{"compound": "MnNaH4 (010)", "space_group": "Cmmm", "system": "13.5 Å thick", "method": "GGA-PBEsol", "work function Φ [eV]": 4.63}
{"compound": "BN", "space_group": "P-6m2", "system": "atomically thin sheet, 3L", "method": "r2SCAN+rVV10", "calculated VBM–CBM gap [eV]": 4.97, "experiment": "BN (P-6m2): optical gap = 5.83 eV (film, 1 layer, UV-vis absorption)"}